DFT results

TaVO5 (Pm), at 5 GPa | PBE (remark: doubtful) | electron effective mass 0.82 m0
Tl2TaNbO6 (P4/mmm, #123), uniaxially strained by +1% along [110] | MACE-MPA-0+D3(BJ) (machine-learned potential) | volume per atom 13.6 Å3/atom
Mn2ZnS3 (C2/c, #15) | optB88-vdW (remark: not the ground state) | density of states N(E) averaged over approximately EF ± 0.4 eV 0.548 states/eV per atom | DOS spin polarization near EF -24.88 % | largest local spin magnetic moment μ_spin 3.903 Bohr magnetons
Ag5LiF6 (P-3m1, #164), -3% biaxial strain in (0001), no Poisson relaxation | PBE+D4 | calculated energy band gap 0.00 eV
BaSrRuTiO6 (I-4m2, #119) | PBEsol | calculated energy band gap 0.00 eV
Hf2SnS3Se3, sheet | HSE06 | calculated lowest direct band-gap energy E_dir 1.941 eV
palladium(II) bromide (C2/c, #15) | PBE+D3(BJ) | hole conductivity effective mass (directional harmonic mean) 1.625 m0
MgCdSe2 (P3m1, #156) | PBEsol (remark: doubtful) | orientationally averaged electronic relative permittivity εr,∞ 5.999 | directionally averaged long-wavelength refractive index 2.449
Al (Fm-3m) | PBEsol | volume per atom 16.2 Å3/atom [lab value: volume 16.41 Å³/atom (diffraction)]
Ca3NiReSe7 (I4mm, #107) | PBEsol | formation energy from the elements -0.83 eV atom⁻¹
CsW2N6 (Fd-3m) | PBE | mass density 6.284 g/cc | average distance from each atom to its closest neighbor 2.145 Å | unit-cell edge length a 10.73 Å | ⟨d⟩ from the N site to its 2 NNs 1.983 Å
ZrRu3Si2Ge2 (Pm) | r2SCAN | formation energy from the elements -0.36 eV atom⁻¹
Pb4SSeTe2 (C2/m, #12), uniaxially strained by -0.75% along [100] | LDA (remark: doubtful) | hole conductivity effective mass (directional harmonic mean) 0.093 m0
wurtzite beryllium oxide (P63mc, #186) | LDA | calculated lowest direct band-gap energy E_dir 7.631 eV [lab value: band gap 10.6 eV (wurtzite)]
Sc7InN8 (C2/m, #12) | r2SCAN | hole conductivity effective mass (directional harmonic mean) 0.472 m0
Hf5CuSn3 (P63/mcm), +2% biaxial strain in the (0001) plane, other dimensions held | PBE | calculated energy band gap 0.00 eV
Cs2AgYCl6 (Fm-3m), +2% biaxial strain in the (001) plane | PBEsol | mass density 3.724 g/cc | average distance from each atom to its closest neighbor 2.830 Å | minimum distance from Cl to its nearest neighbors 2.581 Å | maximum distance from Cl to its first-shell neighbors 2.770 Å | lattice strain perpendicular to the (001) planes -1.879 %
CdMg3O4 (P3m1, #156), sheared by +1.8% between the [0001] and [11-20] axes | HSE06@PBE | calculated energy band gap 2.57 eV
Ti2SnO6 (C222, #21), with the lattice vectors of SnGe2O6 | SevenNet-l3i5 (machine-learned potential) (remark: without LO-TO splitting) | highest Γ-point phonon frequency 1063 cm⁻¹
ZrTiN2 (P-6m2, #187), +0.75% (0001) biaxial strain | PBEsol (remark: without LO-TO splitting) | highest Γ-point phonon frequency 676 cm⁻¹
InGaAsSb (R3m, #160), +2% (10-10) biaxial strain | PBE | electronic DOS g(EF) 0.105 states/eV per atom
Lu2CdS4 thiospinel | optB88-vdW | volume per atom 24.6 Å3/atom [lab value: volume 23.41 Å³/atom (diffraction)]
HfZrTi2N2 (P21, #4), -3.6% (010) biaxial strain | PBE | volume per atom 13.8 Å3/atom
ZrTa6C7 (R-3m), -1.5% biaxial strain in the (0001) plane | PBEsol | density of states N(E) averaged over approximately EF ± 0.4 eV 0.292 states/eV per atom | E_strain 10.29 meV/atom | avg. in-plane stress (+ = tension) -10.00 GPa